DFT results

Within SevenNet-l3i5 (machine-learned potential), rhombohedral Co4ZnSi3 (R3) is found to have an average volume per atom of 11.2 A^3/atom.
Within MS-B86bl, hexagonal KAt (potassium astatide) (P63/mmc) is found to have an average volume per atom of 66.6 A^3/atom.
Within PET-OMat-S (machine-learned potential), V5Pd7 (C2/m) is found to have an average volume per atom of 14.4 A^3/atom.
When CsHgBr3 (Pm-3m) is measured, the volume is 38.42 Å³/atom (diffraction). Within PET-OMAD-S (machine-learned potential), CsHgBr3 (Pm-3m) is found to have an average volume per atom of 33.9 A^3/atom.